Calculated properties

BaSnPbTe3 in C2/m | r2SCAN | formation energy -0.92 eV per atom
Sn2GeSi in I212121, Sb substituting for Si, 12.5% Sb | r2SCAN | calculated gap between filled and empty levels 0.000 eV
Au3Ag3In2 in Pmmm, no. 47 | HISS | calculated band gap 0.00 eV
Ru2RhAl3 in P4/mmm, no. 123, neutral ruthenium vacancy, 24-atom supercell | LDA | density of states within about 0.4 eV of the Fermi level 0.506 states/eV per atom
Y8RuCu2, (110) film, about 10 Å thick (on the ordered crystal's own axes), with Gd for the outermost Y | PBEsol | mean distance to the nearest neighbour 2.736 Å | height between the outermost atoms 9.008 Å | distance from a replaced site to the nearest atom of the rest of the film 2.587 Å
Ca2PtO4 in Pbam | r2SCAN | lattice constant a 5.756 Å | lattice constant b 9.505 Å | lattice constant c 3.237 Å | density 6.361 g/cm³ | mean distance to the nearest neighbour 2.126 Å | mean distance from Pt to its 6 nearest neighbours 2.066 Å
CaY3In8 in R3m, no. 160 | r2SCAN | lattice constant a 6.010 Å | lattice constant c 29.30 Å | density 6.658 g/cm³ | mean distance to the nearest neighbour 3.157 Å | mean distance from Y to its 16 nearest neighbours 3.554 Å
VCoAs in Pnma, (001) surface, 13.7 Å film | PBEsol (remark: doubtful) | density of states within about 0.2 eV of the Fermi level 0.869 states/eV per atom | spin polarisation near the Fermi level -12.17 % | largest spin moment on one atom 1.172 μB
Sr2FeNbO6 in Fm-3m | M06-SX (remark: not the ground state) | calculated widest gap near the Fermi level 3.450 eV | calculated gap between filled and empty levels 3.450 eV | largest spin moment on one atom 4.300 μB; vs expt.: band gap = 2.06 eV (cubic double perovskite)
Pt2Co5Al7 in P2/m, no. 10 | r2SCAN | magnetic moment 0.22 μB per atom
Pt5AgZn6 in Cmmm, no. 65, neutral platinum vacancy (site 1 of 3), 36-atom simulation cell, with respect to the elemental phases | BEEF-vdW (remark: doubtful: it includes the strain energy of another functional's geometry) | formation energy 1.33 eV
ScInGe2O7 in C2, no. 5, neutral indium self-interstitial, 33-atom simulation cell, with respect to the elemental phases | r2SCAN | formation energy 4.02 eV
GdYPd6In in P3m1, no. 156 | PBEsol | bulk modulus 124 GPa
Ruddlesden-Popper K3Ni2F7, potassium-site cesium (9-fold site), substitution level 1/6 | AM05 (remark: not the ground state) | substitution energy 0.20 eV
BiRhF6 in R-3, no. 148, bismuth-site antimony, substitution level 1/4 | r2SCAN | lattice constant a 5.238 Å | lattice constant c 14.86 Å | mean distance from the doped site to its 6 nearest neighbours 2.196 Å | change in volume per atom -0.302 %
Ta4W5 in I4/mmm, no. 139 | PET-OMAD-S (machine-learned potential) | bulk modulus 238 GPa
Ni3InSnS2 in R-3m, no. 166, indium-site germanium, substitution level 1/4 | optB86b-vdW | density of states within about 0.4 eV of the Fermi level 0.523 states/eV per atom
CaMgSn6 in P4/mmm | r2SCAN | lattice constant a 4.749 Å | lattice constant c 9.255 Å
MgSc2In in Cmcm, no. 63, indium-site lead, substitution level 1/12 | PBEsol | substitution energy 0.03 eV
HgNO3I in Pnma, sheet, 2 layers | r2SCAN+D3(BJ) | calculated smallest direct gap 2.828 eV
Hf2ZrSnS8 in Pm, no. 6 | PET-OMAD-S+D3(BJ) (machine-learned potential) | shear modulus (Hill average) 29.65 GPa | Young's modulus (Hill average) 73.21 GPa | Poisson's ratio (Hill average) 0.235
ordered MoS1.25Te0.75 in Pm, no. 6 | DD-PBE0 | calculated widest gap near the Fermi level 0.888 eV | calculated gap between filled and empty levels 0.888 eV
Sr2CuF6 in Cmce | DD-RSH-CAM (remark: doubtful) | calculated widest gap near the Fermi level 11.54 eV
PbGe2Br6 in R-3m, no. 166, neutral bromine vacancy (site 1 of 3), 36-atom supercell | r2SCAN+rVV10 (remark: doubtful: the cells may differ in a second way, such as a distortion that only some of them made, so their differences needn't come from the stated change) | mean outward shift of the defect site's first shell of neighbours -0.255 Å | largest shift of a host atom 0.306 Å
BaSrMgH6 in P3m1 | PBEsol | mean electronic relative permittivity 5.098 | long-wavelength refractive index (mean over directions) 2.258 | birefringence (extraordinary less ordinary index) 0.042
hexagonal Gd2O3, gadolinium-site bismuth, substitution level 1/12 | HSE06 | calculated widest gap near the Fermi level 4.633 eV | calculated gap between filled and empty levels 4.633 eV | net spin moment of the cell 77 μB | largest spin moment on one atom 6.923 μB; vs expt.: undoped Gd2O3 (Ia-3): band gap = 5.3 eV (approximate)
Tl2RuCl2Br4 in C2/m, no. 12 | r2SCAN | formation energy -0.89 eV per atom
Ge2As2Te5 in P-3m1, no. 164, arsenic-site beryllium, substitution level 1/8 | r2SCAN (remark: doubtful: it includes the strain energy of another functional's geometry) | substitution energy -0.27 eV
D03 Fe3Ge, germanium-site silicon, substitution level 1/8 | r2SCAN+rVV10 | density of states within about 0.4 eV of the Fermi level 0.764 states/eV per atom | spin polarisation near the Fermi level -48.21 % | largest spin moment on one atom 2.711 μB
BaMg11Zn in P-1 | r2SCAN | density of states within about 0.4 eV of the Fermi level 0.427 states/eV per atom
MoFeGa in P-62m, no. 189 | rev-vdW-DF2 (remark: doubtful: the average over energy may be far from the value at the Fermi level itself, and can even change the other way) | density of states within about 0.4 eV of the Fermi level 0.586 states/eV per atom
SiO2 in R32, no. 155 | non-SCC DFTB (tight binding) | volume 15.1 Å³ per atom; vs expt.: SiO2 (P3121): volume = 12.56 Å³/atom (diffraction)